Simulation summary

X2-Y₂SiO₅ (space group C2/c), Pb on the Y site (Pb_Y) (6-fold site), 1 in 8 by r2SCAN -> calculated widest gap near the Fermi level 3.676 eV, calculated gap between filled and empty levels 0.308 eV [lab value: undoped Y2SiO5 (C2/c): optical gap 6.69 eV (8 K)]